Computed values

ZnF₂ (space group R3̄m) by HSE06+D3(BJ) => computed lowest direct bandgap 6.455 eV [measured: ZnF2 (P42/mnm): band gap = 7.0 eV]
Li₃Lu₂ScPt₃Si₃ (space group Imm2) by HSE06 => computed lowest direct bandgap 1.555 eV
ordered K₀.₅Li₀.₅MgBi (space group P4mm) by r2SCAN => computed lowest direct bandgap 0.895 eV
ordered AgGaS₀.₅Te₁.₅ (space group C2), at 1.5 GPa by sX-LDA => computed lowest direct bandgap 1.403 eV
GeSb4Se7 (space group P-3m1), +4.5% shear strain between [1-100] and [0001] by HISS => computed lowest direct bandgap 0.475 eV
MgPb₂SnS₄ (space group C2/m) by HISS+SOC => computed lowest direct bandgap 1.032 eV
Pb4HgSSe4 (space group R3m) by PBEsol => computed lowest direct bandgap 0.654 eV
ordered In₀.₅Al₀.₅GaO₃ (space group Cm) by PBEsol => computed lowest direct bandgap 2.274 eV
K₂H₂Se (space group C2/c) by LDA => computed lowest direct bandgap 3.730 eV
In₂GaAl₃Sb₆ (space group P31m) by r2SCAN+D3(BJ) => computed lowest direct bandgap 0.782 eV
α-Si₃N₄, +2.25% shear strain between [0001] and [11-20] by GW (G0W0 from r2SCAN) => computed lowest direct bandgap 6.587 eV [measured: unstrained Si3N4 (P31c): optical gap = 5.6 eV (powder, diffuse reflectance edge)]
CoAsS₄ (space group C2/m) by LDA => computed lowest direct bandgap 0.679 eV